Simulation summary

DFT (r2SCAN) gives Ba3Au2In9 [#71] a mean atomic volume of 28 A^3/atom.
r²SCAN+rVV10 predicts that BaCaAsCl [R3m] has a mean atomic volume of 31 A^3/atom.
DFT (r2SCAN) gives Ac2CuRuO6 [#87] a mean atomic volume of 13 A^3/atom.
DFT (r2SCAN) predicts that La2Ni4InGa [P-3m1] has a mean atomic volume of 19 A^3/atom.
DFT (r2SCAN) predicts that Ba2Au6GaSi2 [#166] has a mean atomic volume of 25 A^3/atom.
r²SCAN+rVV10 gives Y3C2 [#166] a mean atomic volume of 21 A^3/atom.
r²SCAN+rVV10 gives KUTaS6 [#149] a mean atomic volume of 27 A^3/atom.
r²SCAN+rVV10 predicts that GeH3SCl3 [#8] has a mean atomic volume of 20 A^3/atom.
DFT (r2SCAN) predicts that RbCaZrF7 [#63] has a mean atomic volume of 16 A^3/atom.
DFT (r2SCAN) gives Ba3In2Si2 [Immm] a mean atomic volume of 34 A^3/atom.
DFT (r2SCAN) predicts that Ta2Nb3Mo3 [#71] has a mean atomic volume of 17 A^3/atom.
r²SCAN+rVV10 predicts that CsAgCaBr4 [#11] has a mean atomic volume of 33 A^3/atom.
DFT (r2SCAN) gives Sc2Zn16Ga [#160] a mean atomic volume of 15 A^3/atom.
r²SCAN+rVV10 predicts that Na3Li3CdI8 [#166] has a mean atomic volume of 31 A^3/atom.
DFT (r2SCAN) gives TiPt6Cu5 [Cmmm] a mean atomic volume of 14 A^3/atom.
r²SCAN+U predicts that FeV2O6 [#12] has a mean atomic volume of 11 A^3/atom.
r²SCAN+U predicts that Na3Li3MnCl8 [#166] has a mean atomic volume of 21 A^3/atom.
DFT (r2SCAN) gives CoSc2RhTe2 [#6] a mean atomic volume of 19 A^3/atom.
DFT (r2SCAN) predicts that CaCoC2 [#38] has a mean atomic volume of 13 A^3/atom.
DFT (r2SCAN) predicts that MgAg2ZnAl [#156] has a mean atomic volume of 18 A^3/atom.
DFT (r2SCAN) gives La6Zn2Al [#71] a mean atomic volume of 31 A^3/atom.
r²SCAN+rVV10 predicts that Rb2TiVS4 [Fddd] has a mean atomic volume of 28 A^3/atom.
As measured, MnSbSe2I (C2/m) has a volume of 27.15 Å³/atom (153 K, diffraction). r²SCAN+rVV10 predicts that MnSbSe2I [#12] has a mean atomic volume of 27 A^3/atom.
DFT (r2SCAN) predicts that La6Mg23Ru [#225] has a mean atomic volume of 26 A^3/atom.
DFT (r2SCAN) gives URhSn [#189] a mean atomic volume of 21 A^3/atom.
DFT (r2SCAN) gives Nd2OSeF2 [#176] a mean atomic volume of 18 A^3/atom.
DFT (r2SCAN) predicts that Sc3FeGe3 [#12] has a mean atomic volume of 18 A^3/atom.
r²SCAN+U gives CaFeSiO4·H2O [#9] a mean atomic volume of 11 A^3/atom.
r²SCAN+rVV10 gives Tl3DyBi2S6 [#12] a mean atomic volume of 26 A^3/atom.
DFT (r2SCAN) gives La8CoRhIr2 [#10] a mean atomic volume of 33 A^3/atom.
DFT (r2SCAN) predicts that MnPt12Sb3 [#123] has a mean atomic volume of 16 A^3/atom.
r²SCAN+U+rVV10 predicts that MnGaIBr4 [#2] has a mean atomic volume of 32 A^3/atom.